DFT results

At the PBE level, Zr2Au (space group I4/mmm) shows a volume of 21.3 Å³/atom. Experimentally, Zr2Au (I4/mmm) has a volume of 20.52 Å³/atom (diffraction). According to r2SCAN, Mg₄Ag₃ (space group P6₃/m) has a volume of 18.8 Å³/atom.